{"compound": "Ga2 In1 Se2 Te1", "space_group": "P3m1", "system": "(0001) plane strained biaxially by +3.6%", "method": "MACE-MPA-0+D3(BJ) (machine-learned potential)", "softest optical mode frequency at q = 0 (negative if unstable) [1/cm]": 16.81}
{"compound": "Mg1 N1 O1 Sc1", "space_group": "Pmma", "method": "MACE-MPA-0 (machine-learned potential)", "remark": "without LO-TO splitting", "maximum zone-center phonon frequency (no LO-TO splitting) [1/cm]": 532}
{"compound": "Al3 Rh4 W1", "space_group": "P4/mmm", "method": "PBEsol", "remark": "without LO-TO splitting", "maximum zone-center phonon frequency (no LO-TO splitting) [1/cm]": 401}
{"compound": "Sr2MgAl2In", "space_group": "Cm", "method": "HSE06", "calculated band gap Eg [eV]": 0.00}
{"compound": "C4 Co1 Hg1 N4 S1 Se3", "space_group": "P1", "method": "PBEsol", "calculated band gap Eg [eV]": 0.87}
{"compound": "D019 Fe3Sn", "space_group": "P63/mmc", "system": "+1% uniaxial strain along [1-100], other dimensions held", "expt.": "Fe3Sn (P63/mmc): net moment = 1.7 μB/atom (at 2 K, by SQUID magnetometry, on a single crystal)", "method": "BLYP", "magnetic moment [μB/atom]": 1.79}
{"compound": "MgIrCu2", "space_group": "P4/mmm", "method": "HSE06", "density of electronic states g(E) within roughly 0.2 eV on either side of the Fermi level [states/eV per atom]": 0.423, "average band velocity magnitude at EF [10⁵ m/s]": 6.010}
{"compound": "Cd2Zn5O7", "space_group": "R3m", "method": "HSE06", "calculated band gap Eg [eV]": 1.33}
{"compound": "gamma-TeO2", "space_group": "P212121", "expt.": "TeO2 (alpha, tetragonal paratellurite, P41212): electronic permittivity = 5.38 (single crystal, along c, 300 K, FT-IR reflectance); TeO2 (phase not stated): refractive index = 2.35 (visible)", "method": "AM05", "⟨ε∞⟩": 4.894, "static refractive index n(0) averaged over directions": 2.212}
{"compound": "ordered Mg0.5Cd0.25Zn0.25O", "space_group": "P-4m2", "method": "SevenNet-0 (machine-learned potential)", "c44 [GPa]": 52.42, "ν (Hill average)": 0.358, "vL (polycrystal) [km/s]": 5.935, "polycrystalline transverse sound velocity [km/s]": 2.793, "Debye temperature from elastic wave velocities [K]": 393.9}
{"compound": "Al5 Nb1 Ti2", "space_group": "Pmmm", "method": "PBEsol", "Debye temperature from elastic wave velocities [K]": 584.0}
{"compound": "Ba3Zn2As4", "space_group": "C2/m", "system": "on the lattice of Ba3Zn2P4", "method": "r²SCAN", "density of electronic states g(E) within roughly 0.2 eV on either side of the Fermi level [states/eV per atom]": 0.079}
{"compound": "As1 Au1 La1", "space_group": "P6_3/mmc", "method": "PET-MAD-S 1.6 (machine-learned potential)", "mean atomic volume [Å³/atom]": 23.9}
{"compound": "Co2 Ge2 Y1", "space_group": "I4/mmm", "system": "(001) plane strained biaxially by -3%", "method": "BEEF-vdW", "remark": "without LO-TO splitting", "maximum zone-center phonon frequency (no LO-TO splitting) [1/cm]": 317}
{"compound": "Cs1 O2 Tl1", "space_group": "R-3m", "method": "SevenNet-0 (machine-learned potential)", "c11 [GPa]": 74.40, "c12 [GPa]": 74.41, "c13 [GPa]": 34.16, "c33 [GPa]": 122.3, "c44 [GPa]": 20.25}
{"compound": "Ru3 Ta1", "space_group": "P6_3/mmc", "method": "HSE06", "remark": "doubtful: it includes the strain energy of another functional's geometry", "ΔEf [eV per atom]": -0.26}
{"compound": "Hg1 In2 Se3 Te1", "space_group": "Cm", "method": "r²SCAN", "ΔEf [eV per atom]": -0.54}
{"compound": "Al2 S2 Se2 Sr1", "space_group": "Cccm", "method": "PBEsol", "bulk modulus B [GPa]": 37}
{"compound": "I4 K1 Rb2 Tl1", "space_group": "P2/m", "method": "LDA", "G_VRH [GPa]": 6.86, "Hill Young's modulus EH [GPa]": 18.11, "ν (Hill average)": 0.321, "vL (polycrystal) [km/s]": 2.384, "polycrystalline transverse sound velocity [km/s]": 1.225}
{"compound": "CoPt3Al4", "space_group": "R3", "system": "at 6 GPa", "method": "r²SCAN", "volumetric strain [%]": -2.839}
{"compound": "Au1 Cl2 I1 K1 Rb3", "space_group": "Pm", "method": "vdW-DF-cx", "calculated band gap Eg [eV]": 3.33}
{"compound": "ordered Cs0.5Rb0.5MgAs", "space_group": "P4mm", "method": "PET-MAD-S 1.6 (machine-learned potential)", "G_VRH [GPa]": 16.79, "Hill Young's modulus EH [GPa]": 40.27, "c11 [GPa]": 60.44, "c12 [GPa]": 5.53, "c13 [GPa]": 12.89, "c33 [GPa]": 27.28}
{"compound": "Mg3Zr", "space_group": "P4/mmm", "method": "r²SCAN", "ΔEf [eV per atom]": 0.00}
{"compound": "Ag1 Hf1 O5 V1", "space_group": "C2/c", "method": "PBEsol", "remark": "without LO-TO splitting", "maximum zone-center phonon frequency (no LO-TO splitting) [1/cm]": 912}
{"compound": "Ga3 In1 Sb5 Ti1", "space_group": "R3m", "system": "in the InGa3AlSb5 lattice", "method": "PBEsol", "density of electronic states g(E) within roughly 0.2 eV on either side of the Fermi level [states/eV per atom]": 0.417, "DOS spin polarization near EF [%]": 85.09, "maximum spin magnetic moment on a single atom [Bohr magnetons]": 0.791}
{"compound": "N1 Nb1 O2 Sr1", "space_group": "Ima2", "method": "HSE06", "length of lattice vector a [Å]": 7.953, "b-axis lattice constant [Å]": 5.758, "lattice constant c [Å]": 5.834, "density [g/cm³]": 5.632, "⟨dNN⟩ [Å]": 2.032}
{"compound": "ordered Ga0.5Al0.5P", "space_group": "P-4m2", "method": "PET-MAD-S 1.6 (machine-learned potential)", "lattice thermal conductivity at 300 K, averaged over x, y and z [W m⁻¹ K⁻¹]": 47.98, "300 K lattice thermal conductivity (LTC) transverse to the c axis [W m⁻¹ K⁻¹]": 53.06, "lattice thermal conductivity parallel to c (300 K) [W m⁻¹ K⁻¹]": 37.83, "κl,avg (300 K, no isotope scattering) [W m⁻¹ K⁻¹]": 49.39}
{"compound": "As4 B1 Ga2 In1", "space_group": "R3m", "system": "(0001) plane strained biaxially by -1.6%", "method": "HSE06", "mean atomic volume [Å³/atom]": 21.4}
{"compound": "As1 B4 Sb3", "space_group": "I-42m", "method": "PBEsol+D3", "ΔEf [eV per atom]": 0.27}
{"compound": "CuAu-ordered copper gallium telluride", "expt.": "CuGaTe2 (I-42d): band gap = 1.24 eV (300 K, p-type)", "method": "GW (G₀W₀@r2SCAN)", "remark": "doubtful", "calculated Eg (direct) [eV]": 0.519}
{"compound": "Hf2NbIn", "space_group": "Cmmm", "method": "MACE-MPA-0 (machine-learned potential)", "maximum zone-centre phonon frequency ω_max of the modelled cell [1/cm]": 162.3}
{"compound": "Al1 Sb1 Se3", "space_group": "R3m", "method": "r2SCAN+rVV10", "direction-averaged hole mass mh (harmonic mean) [m₀]": 0.438}